Calculations on InSbSe₃ (Cmc2₁, orthorhombic) with HSE06+D3 yield a computed min. direct gap of 1.487 eV. In experiments on InSbSe3 (Pnma), the band gap is 0.92 eV (optical measurement). Calculations on C2ZnN2S2 (C2/m) (at 0.5 GPa) with r2SCAN+rVV10 yield a computed min. direct gap of 2.480 eV. With HSE06+D3, we obtain for C₄H₁₀F₄SiS₂ (P2₁/c, monoclinic) (on the lattice of C4H10F4GeS2) a computed min. direct gap of 6.716 eV. Calculations on kappa-Al₂O₃ with PBEsol yield a computed min. direct gap of 4.940 eV. Experiment gives Al2O3 (R-3c) a band gap of 8.8 eV. Calculations on LaSc₃As₄Se₄ (Pm, monoclinic) (+1.5% biaxial strain in the (010) plane) with M06 yield a computed min. direct gap of 1.756 eV. Calculations on AuAlS₂ (P4₂/m, tetragonal) with r2SCAN+D3(BJ) (remark: doubtful: it relaxed to a cell whose proportions differ from the given one's by over 8%) yield a computed min. direct gap of 3.874 eV. With HSE06, we obtain for AgP₃O₈ (C2/m, monoclinic) a computed min. direct gap of 5.182 eV and an optical transition energy (median) of 14.68 eV. With HSE06, we obtain for Ba2Bi2O5 (P21/c) (+1.5% uniaxial strain along [010], other dimensions held) a computed min. direct gap of 3.056 eV. With HSE06, we obtain for a 2D sheet of MgCl₂ (-0.5% biaxial strain in its plane) a computed min. direct gap of 7.515 eV, a hole effective mass (harmonic mean over directions) of 0.932 m₀, a strain energy E_s of 0.356 meV per atom and an average in-plane stress (tensile positive) of -0.284 N/m. Calculations on C₃H₆N₈ (P1̄, triclinic) (at 2 GPa) with HSE06+D3(BJ) yield a computed min. direct gap of 5.281 eV. Calculations on CaPb₂O₅ (P1̄, triclinic) with r2SCAN0 yield a computed min. direct gap of 2.533 eV and an optical transition energy (median) of 7.567 eV. With HSE06+D3, we obtain for C₆H₃Cl₃ (C2/c, monoclinic) (-0.8% biaxial strain in the (001) plane) a computed min. direct gap of 4.854 eV, a strain energy E_s of -0.218 meV per atom and an average of the two in-plane principal stresses (tension taken as positive) of -0.102 GPa.